First-principles data

| Crystal | Symmetry | System | observed | Theory | Remark | Result |
|---|---|---|---|---|---|---|
| As2KNaZn2 | P-3m1, trigonal | constrained to the KNaZn2P2 lattice | - | PBE0-1/3 | - | calculated E_gap 2.7 eV |
| Cu2GePY | I4mm, tetragonal | - | - | AM05 | - | V/N 16 Å3/atom |
| Cu2GeSb2SiZr2 | P-4m2, tetragonal | - | - | PET-MAD-S 1.6 (machine-learned potential) | - | isotropic shear modulus μ (Hill approximation) 48.74 GPa; Hill-averaged Young's modulus 126.9 GPa; single-crystal elastic constant C11 187.9 GPa; single-crystal elastic constant C12 78.81 GPa; single-crystal elastic constant C13 75.74 GPa; single-crystal elastic constant C33 137.7 GPa |
| Mg3GeTe4 | I-42m | - | - | TM | - | V/N 34 Å3/atom |
| MgO3Zn2 | Cmc2_1, orthorhombic | - | MgO3Zn2 (alloy, P63mc): band gap 3.99 eV (film, optical transmission) | DSH | - | calculated E_gap 4.9 eV |
| SrCO3 | R3m | - | SrCO3 (strontianite (aragonite type), Pnma): shear modulus 32 GPa (single crystal, 298 K, from single-crystal stiffnesses, Brillouin spectroscopy) | PBEsol | - | mh* (harmonic average over directions) 1.779 m_e; isotropic shear modulus μ (Hill approximation) 31.76 GPa; Hill-averaged Young's modulus 80.16 GPa; single-crystal elastic constant C11 152.6 GPa; single-crystal elastic constant C12 47.02 GPa |
| vacancy-ordered double perovskite Br6Cs2Ru | - | - | - | LDA | - | calculated E_gap 0.0 eV |
| F6Li8S | R-3, rhombohedral | - | - | PBEsol | - | E_f -2.5 eV per atom |
| Na2ZnSnS4 | I-42m | - | - | PBEsol+D3(BJ) | - | single-crystal elastic constant C11 48.14 GPa; single-crystal elastic constant C12 48.74 GPa; single-crystal elastic constant C13 37.20 GPa; single-crystal elastic constant C33 81.68 GPa; single-crystal elastic constant C44 -10.48 GPa |
| MnV8W3 | P-4m2, tetragonal | - | - | AM05 | - | net magnetization 0.2 μ_B/atom |
| NbPd2Zn3 | P4mm | - | - | MACE-MPA-0 (machine-learned potential) | - | single-crystal elastic constant C44 71.43 GPa; Voigt-Reuss-Hill Poisson ratio ν_VRH 0.355; longitudinal wave speed cL in a polycrystal 4.317 km/s; vt (polycrystal) 2.048 km/s; θD from elastic constants 277.0 K |
| CdHfN2 | I-42d, tetragonal | - | - | PBEsol | - | single-crystal elastic constant C33 178.1 GPa; single-crystal elastic constant C44 56.88 GPa; Voigt-Reuss-Hill Poisson ratio ν_VRH 0.366; longitudinal wave speed cL in a polycrystal 4.710 km/s; vt (polycrystal) 2.167 km/s; θD from elastic constants 293.1 K |
| Au2InMg3 | P4/mmm, tetragonal | - | - | HSE06 | without LO-TO splitting | highest Γ-point phonon frequency 274 cm-1 |
| ordered Cs0.5Rb1.5Se | P-4m2, tetragonal | - | - | WC | - | θD from elastic constants 128.6 K |
| CaNiZn4 | P-6m2, hexagonal | constrained to the CaNiCu4 lattice | - | r2SCAN+rVV10 | - | electronic DOS in a window of about ±0.2 eV centered on the Fermi energy 0.441 states/eV per atom |
| TeSe3O | P1 | -2% biaxial strain in the (010) plane | - | r²SCAN | without LO-TO splitting | highest Γ-point phonon frequency 668 cm-1 |
| Ca2O4Si | Pbam, orthorhombic | - | Ca2O4Si (P21/c): volume 12.32 Å³/atom (diffraction) | rigid-ion Morse (force field) | - | V/N 12 Å3/atom |
| AgCu3MgSc | R3m, rhombohedral | - | - | r²SCAN | - | E_f -0.2 eV per atom |
| Ag2F7NaTi | Cm, monoclinic | - | - | PET-MAD-S 1.6+D3(BJ) (machine-learned potential) | doubtful: the cell and its end members may not have kept one structure | formation energy referenced to the R3m phases of Ag3TiF7 and Na3TiF7 0.733 meV per atom |
| ScSr2 | I4/mmm, tetragonal | - | - | LDA | without LO-TO splitting | highest Γ-point phonon frequency 159 cm-1 |
| In2B4As3Sb3 | P3m1 | - | - | PBEsol | - | E_f 0.3 eV per atom |
| La2Sb2SiSn3 | Fmmm, orthorhombic | - | - | HSE06 | - | E_f -0.5 eV per atom |
| F2OSe | P1, triclinic | - | - | DD-r2SCANH | - | calculated smallest valence-to-conduction band gap at the same k-point 7.470 eV |
| F6SrZn2 | C2/m, monoclinic | biaxially strained by +1.2% in the (001) plane | - | r²SCAN | - | static dielectric constant ε0 8 |